Computed values

C (space group Fd-3m), +3% biaxial strain in the (001) plane by DFT (LDA) (remark: without LO-TO splitting) → highest optical phonon frequency at Γ 1282 cm^-1; vs experimental value: unstrained C (diamond, Fd-3m): highest zone-centre phonon 1332.3 cm⁻¹ (triply degenerate, only first-order mode, Raman)
Ge3N2P2 (space group Pm) by SevenNet-0 (machine-learned potential) (remark: without LO-TO splitting) → highest optical phonon frequency at Γ 633 cm^-1
InGaPAs (space group P3m1, No. 156), uniaxial strain ∥ [0001]: +2.25% by DFT-PBE (remark: without LO-TO splitting) → highest optical phonon frequency at Γ 314 cm^-1
silver copper bromide Ag2CuBr3 (space group P-3m1, No. 164) by DFT-PBEsol (remark: without LO-TO splitting) → highest optical phonon frequency at Γ 146 cm^-1
Ga3Al2N2Sb3 (space group Cm, No. 8) by PET-OMat-S (machine-learned potential) (remark: without LO-TO splitting) → highest optical phonon frequency at Γ 621 cm^-1
hcp Co (space group P63/mmc), +1.2% biaxial strain in the (0001) plane by EAM (force field) (remark: without LO-TO splitting) → highest optical phonon frequency at Γ 362 cm^-1
titanium hafnium silicide TiHf2Si6 (space group C222, No. 21) by PET-OMat-S (machine-learned potential) (remark: without LO-TO splitting) → highest optical phonon frequency at Γ 359 cm^-1
aluminum nitride AlN by PBE+D2 (remark: without LO-TO splitting) → highest optical phonon frequency at Γ 722 cm^-1; vs experimental value: AlN (F-43m): highest zone-centre phonon 646 cm⁻¹ (film, infrared spectroscopic ellipsometry)
ordered Mg0.25Zn0.75Se (space group R-3m, No. 166) by SevenNet-l3i5 (machine-learned potential) (remark: without LO-TO splitting) → highest optical phonon frequency at Γ 241 cm^-1
Zr3GeO8 (space group Pmm2) by MACE-MPA-0 (machine-learned potential) (remark: without LO-TO splitting) → highest optical phonon frequency at Γ 773 cm^-1
gallium nitride GaN by DFT-r2SCAN (remark: without LO-TO splitting) → highest optical phonon frequency at Γ 697 cm^-1; vs experimental value: highest zone-centre phonon 692 cm⁻¹ (300 K, inelastic x-ray scattering)
Mo2S2SeTe (space group P3m1, No. 156), (0001) in-plane biaxial strain of +0.5% by DFT (LDA) (remark: without LO-TO splitting) → highest optical phonon frequency at Γ 437 cm^-1